DFT results

HSE06@PBE run on In2GaAl2P5 (space group Cm, No. 8) finished: computed energy band gap = 2.21 eV
DFT (PBE) run on Ruddlesden-Popper Sr2TiO4 (space group I4/mmm), at 10 GPa finished: computed energy band gap = 2.10 eV; vs measured: Sr2TiO4 (I4/mmm) at ambient pressure: band gap 3.52 eV (powder, 295 K, diffuse reflectance)
HSE06@PBE run on MgCd4O5 (space group I-4, No. 82) finished: computed energy band gap = 1.56 eV
MS2 run on InGaP2 (space group P3m1), +2% uniaxial strain along [11-20] finished: computed energy band gap = 0.97 eV; vs measured: unstrained InGaP2 (alloy, F-43m): band gap 1.9 eV (295 K)
HSE06@PBE run on LiSbSe2 (space group R-3m) finished: computed energy band gap = 0.94 eV
DFT (PBEsol) run on hexagonal nickel antimonide, +2% biaxial strain parallel to (0001) finished: computed energy band gap = 0.00 eV
DFT (PBEsol) run on GaAlO3 (space group R-3, No. 148), -0.75% biaxial strain parallel to (0001) finished: computed energy band gap = 3.74 eV; vs measured: GaAlO3 (alloy, R-3c): band gap 6.45 eV (film, XPS energy-loss onset)
HSE06 hybrid DFT run on lanthanum scandate (space group P3m1, No. 156) finished: computed energy band gap = 5.18 eV; vs measured: LaScO3 (Pnma): band gap 6.0 eV (onset of optical conductivity)